Computed values

According to PET-OMAD-S (machine-learned potential), CaAl2 [I4/mmm] has an elastic constant C44 of 35.41 GPa.

At the PBE level, α-Si3N4 [P31c] shows a calculated band gap of 4.66 eV. When it is measured, the optical gap is 5.6 eV (powder, diffuse reflectance edge).

At the PBEsol level, Mg2CdZnO4 [P4/mmm] (biaxially strained by -1.5% in the (001) plane) (remark: without LO-TO splitting) shows a top optical phonon of 587 cm⁻¹.

At the MACE-MPA-0 (machine-learned potential) level, HfNbO4 [Pc] (remark: without LO-TO splitting) shows a top optical phonon of 632 cm⁻¹.

At the r2SCANh level, Pb2HfTiO6 [Pmm2] shows a calculated smallest direct gap of 3.495 eV.

According to LDA, Mg2Pt [P6_222] (remark: doubtful: it includes the strain energy of another functional's geometry) has an energy of formation of -0.68 eV per atom. In the lab, Mg2Pt (I4/mcm) shows a formation enthalpy of -196 kJ/mol (at 298 K, by solution calorimetry).

According to PW91, zinc-blende VN [F-43m] (remark: not the ground state) has a density of states within about 0.2 eV of the Fermi level of 1.132 states/eV per atom, a mean Fermi velocity of 2.318 10⁵ m/s, a spin polarisation near the Fermi level of 64.13 %, a largest spin moment on one atom of 1.031 μB and an energy relative to the WC type structure of 325.3 meV/atom.

At the PBEsol level, BaHfZn2 [P4/mmm] (uniaxial [110] strain of +1%) shows a density of states within about 0.2 eV of the Fermi level of 0.646 states/eV per atom, a mean Fermi velocity of 4.058 10⁵ m/s, an energy relative to the unstrained cell of 0.680 meV/atom and a uniaxial stress, positive in tension of 0.845 GPa.

According to PBE+D3(BJ), CdMgTe2 [P3m1] (+1.6% biaxial strain in the (0001) plane) has a mean electron mass of 0.12 electron masses.

According to HSE03, SnGe3S4 [Pm] has a calculated smallest direct gap of 1.644 eV. Experiment gives Ge0.75Sn0.25S (Pnma) a smallest direct gap of 1.43 eV (nanostructure, diffuse reflectance).

At the PBE+U level, EuRhBC [P4_1] shows a largest spin moment on one atom of 6.650 μB.

According to GFN1-xTB (tight binding), B5P2As2Sb [I-4m2] has an elastic constant C44 of 134.9 GPa, a Poisson's ratio (Hill average) of 0.194, a Vickers hardness (empirical estimate) of 17.77 GPa, a longitudinal speed of sound in a polycrystal of 7.982 km/s, a transverse speed of sound in a polycrystal of 4.920 km/s and an elastic Debye temperature of 683.2 K.

According to LDA, CrPS4 [C2/m] ((001)-plane biaxial strain: -2.25%, cell clamped out of plane) has a net moment of 0.50 μB per atom.

At the PBEsol level, YScGaN3 [Cm] shows a hole mass (harmonic mean over directions) of 0.358 m_e.

At the PBEsol level, Mg2RuRhNi4C2 [I4/mmm] shows a calculated band gap of 0.00 eV.

At the PBEsol level, Pt3In5Al [P3m1] shows a density of states within about 0.2 eV of the Fermi level of 0.375 states/eV per atom.

At the MACE-MPA-0 (machine-learned potential) level, InGa2ScN4 [P-42m] (-2% uniaxial strain along [100]) shows an energy relative to the unstrained cell of 1.409 meV/atom and a uniaxial stress, positive in tension of -1.634 GPa.

According to MACE-MPA-0 (machine-learned potential), Sc3GaAlN5 [R3m] has an elastic constant C44 of 109.9 GPa, a Poisson's ratio (Hill average) of 0.258, a longitudinal speed of sound in a polycrystal of 8.886 km/s, a transverse speed of sound in a polycrystal of 5.078 km/s and an elastic Debye temperature of 766.8 K.

At the GW (G0W0 from PBE) level, BN [Fmm2] (biaxially strained by -0.75% in the (010) plane) shows a calculated band gap of 4.98 eV. Measurements on unstrained BN (hexagonal, P63/mmc) find a band gap of 5.9 eV.

At the PBE+D3(BJ) level, InGa3TeSe3 [P3m1] (uniaxial [11-20] strain of +3%) shows an energy relative to the unstrained cell of 4.559 meV/atom and a uniaxial stress, positive in tension of 1.835 GPa.

According to PBEsol, CuAsTe2 [R-3m] has an energy of formation of 0.02 eV per atom.

At the PBE level, Ni3Cu3Sn2 [Pm] (uniaxial [100] strain of -3%) shows a density of states within about 0.2 eV of the Fermi level of 0.486 states/eV per atom, an energy relative to the unstrained cell of 3.125 meV/atom and a uniaxial stress, positive in tension of -2.443 GPa.

At the revPBE+U level, BaTiO3 [P4mm] (keeping the PbTiO3 lattice) shows a static permittivity of 29.4. In the lab, unstrained BaTiO3 (P4mm) shows a static permittivity of 1700 (ceramic, 298 K).

At the HSE06@PBE level, GeSiO4 [P21/c] shows a calculated band gap of 5.10 eV.

According to PET-OMat-S+D3(BJ) (machine-learned potential), InGa2Al3N6 [P3m1] (biaxially strained by -2.4% in the (10-10) plane) has a volume of 11.2 Å³ per atom.

According to mBJ, Ruddlesden-Popper Sr2SnO4 [I4/mmm] (biaxially strained by +1.6% in the (110) plane) (remark: doubtful) has a hole mass (harmonic mean over directions) of 1.820 m_e.

At the PET-OMat-S (machine-learned potential) level, Ba3NAs [Pm-3m] (-0.5% uniaxial strain along [111]) shows an energy relative to the unstrained cell of 0.149 meV/atom and a uniaxial stress, positive in tension of -0.292 GPa.

According to PBE0, wurtzite CdO has a calculated smallest direct gap of 1.790 eV. In the lab, CdO (Fm-3m) shows a smallest direct gap of 2.3 eV (approximate).

At the PET-OMat-S (machine-learned potential) level, ZrTiO4 [Pmn2_1] (biaxially strained by -1% in the (001) plane) shows an energy relative to the unstrained cell of 2.105 meV/atom and a mean in-plane stress, positive in tension of -2.836 GPa.

At the PET-OMat-S (machine-learned potential) level, LiPtF6 [R-3] ((0001)-plane biaxial strain: +1.5%, cell clamped out of plane) shows an energy relative to the unstrained cell of 0.473 meV/atom and a mean in-plane stress, positive in tension of 0.329 GPa.

At the vdW-DF-cx level, Mg2HgSn2S5 [I4/mmm] shows an energy of formation of -0.96 eV per atom.

According to PBE, Cu2SSe [P3m1] has an energy of formation of -0.15 eV per atom.